First-principles data

## YSi2 (space group C2/m, #12)
r²SCAN+SOC results
density of electronic states g(E) within roughly 0.2 eV on either side of the Fermi level: 0.344 states/eV per atom

## LaSrSbS (space group R3m, #160)
TM results
E_f: -1.68 eV per atom

## CaF2-type CoSi2, [110], [001] shear strain component = +2.25%
HSE03 results
density of electronic states g(E) within roughly 0.2 eV on either side of the Fermi level: 0.273 states/eV per atom
mean magnitude of the group velocity on the Fermi surface: 9.224 10⁵ m/s
E_strain: 2.026 meV per atom
shear stress: 2.347 GPa

## FeCo3S4 (space group I-42m)
r²SCAN+D3(BJ) results
remark: doubtful
E_f: -0.49 eV per atom

## RbSe (space group Immm, #71)
PET-MAD-S 1.6 (machine-learned potential) results
V/N: 42.4 Å³/atom

## PbCs2Cl6 (space group P-3m1, #164)
r2SCAN results
computed band gap: 1.71 eV

## Al2GaSbP2 (space group Cm, #8)
revTPSS results
electron effective mass: 0.33 mₑ

## Pb5Sb2OTe (space group P4/mmm, #123)
HSE06 results
wavenumber of the lowest-lying optical phonon at the Brillouin zone centre (negative if imaginary): -127.1 cm-1

## ZnCaOTe (space group P63mc, #186)
PBEsol results
remark: without LO-TO splitting
ω_max(Γ): 573 cm-1

## In2GaAlP4 (space group Cm), -1.2% biaxial strain in the (100) plane
LDA results
computed band gap: 1.13 eV
measured: unstrained Al0.25Ga0.25In0.5P (alloy, F-43m): band gap 2.25 eV (disordered alloy, at direct-indirect crossover composition)

## NbHfVC3 (space group P-3m1, #164)
PET-OMAD-S (machine-learned potential) results
modulus of rigidity (Hill average): 172.4 GPa
isotropic Young's modulus in the Voigt–Reuss–Hill (VRH) scheme: 425.2 GPa
C11: 484.4 GPa
C12: 141.5 GPa
C13: 171.8 GPa
C33: 455.0 GPa

## InHgSc2 (space group Fm-3m, #225)
r2SCAN results
ρ: 7.659 g cm⁻³
avg. NN distance r_NN: 3.056 Å
unit cell dimension a: 7.058 Å
⟨d_NN⟩ (Hg site, 8-fold coordination): 3.056 Å

## PbSnCu4Te6 (space group Cm, #8)
PBEsol results
density of electronic states g(E) within roughly 0.4 eV on either side of the Fermi level: 0.381 states/eV per atom

## Rh5Ag2 (space group I4/mmm, #139)
r2SCAN results
remark: without LO-TO splitting
ω_max(Γ): 233 cm-1

## GaHf2As3 (space group P-4m2, #115)
PBEsol results
remark: without LO-TO splitting
ω_max(Γ): 223 cm-1

## Al3In2N5 (space group I-4m2, #119), constrained to the In2Ga3N5 lattice
HSE06 results
remark: without LO-TO splitting
ω_max(Γ): 737 cm-1

## AlZnAgSc (space group F-43m, #216), (001) biaxial strain, ε = +1%
r2SCAN results
ρ: 5.994 g cm⁻³
avg. NN distance r_NN: 2.805 Å
shortest Zn nearest-neighbour distance: 2.805 Å
longest center-to-vertex distance in the Zn coordination polyhedron: 2.805 Å
strain along the (001) plane normal: -1.479 %

## SrLaAg2Sb2 (space group P-3m1)
r2SCAN results
ρ: 6.793 g cm⁻³
avg. NN distance r_NN: 2.966 Å
unit cell dimension a: 4.732 Å
cell parameter along the c axis: 8.643 Å
⟨d_NN⟩ (Ag site, 3-fold coordination): 2.742 Å

## Al2Zn2La (space group P4/mmm, #123)
optPBE-vdW results
E_f: -0.44 eV per atom

## YCdRbCl6 (space group P312, #149)
LDA results
remark: doubtful: it includes the strain energy of another functional's geometry
E_f: -1.99 eV per atom

## AlTi3 (space group Fmmm, #69)
r2SCAN results
unit cell dimension a: 5.598 Å
b-axis length: 5.599 Å
cell parameter along the c axis: 8.492 Å
ρ: 4.257 g cm⁻³
avg. NN distance r_NN: 2.799 Å
Ti–neighbour distance averaged over the 12 closest atoms: 2.868 Å
measured: AlTi3 (P63/mmc): density 4.3 g/cm³ (stoichiometric binary)

## RhTa5 (space group P4/mmm, #123), (001) biaxial strain, ε_∥ = +2%, ε_⊥ = 0
HSE06 results
density of electronic states g(E) within roughly 0.2 eV on either side of the Fermi level: 0.675 states/eV per atom
E_strain: 21.49 meV per atom
average in-plane stress (σ_xx + σ_yy)/2 (tensile > 0): 9.467 GPa

## Re2WS2Se4 (space group Cm, #8)
HSE06+D3(BJ) results
electron effective mass: 0.66 mₑ

## La4S2TeSeH4 (space group C2/m, #12), (010) biaxial strain, ε = +0.75%
r2SCAN results
E_strain: 1.046 meV per atom
average in-plane stress (σ_xx + σ_yy)/2 (tensile > 0): 1.118 GPa

## Al4CO4 (space group Cmc21, #36), uniaxial strain ε = +2% along [010]
r2SCAN results
wavenumber of the lowest-lying optical phonon at the Brillouin zone centre (negative if imaginary): 155.8 cm-1
mean high-frequency relative permittivity: 3.134
isotropically averaged refractive index n(λ → ∞): 1.770
measured: unstrained Al4CO4 (orthorhombic): refractive index 1.985 (at 589 nm, least principal value)

## TiAg (space group P4/mmm)
r2SCAN results
V/N: 16.8 Å³/atom
measured: volume 17.17 Å³/atom (diffraction)

## Al4P3As (space group R-3m, #166)
SOGGA results
E_f: -0.31 eV per atom

## AcCsSeS (space group P2/m, #10)
r²SCAN+D3(BJ)-ATM results
mean high-frequency relative permittivity: 4.322
isotropically averaged refractive index n(λ → ∞): 2.079

## TaP (space group I41md, #109), uniaxial strain ε = -2.4% along [001]
PET-MAD-S 1.6 (machine-learned potential) results
E_strain: 5.219 meV per atom
tension-positive uniaxial stress: -4.582 GPa

## Ga2ZrGe (space group I4/mmm, #139)
PBEsol results
ρ(300 K): 27.8 μΩ-cm

## ZnRbP (space group P-6m2, #187), constrained to the KZnP lattice
MS1 results
computed band gap: 1.48 eV

## PtTiSnSe6 (space group R3, #146)
LDA results
remark: doubtful: it includes the strain energy of another functional's geometry
alloy formation enthalpy from the R-3 parent compounds SnPt2Se6 and SnTi2Se6: 54.90 meV per atom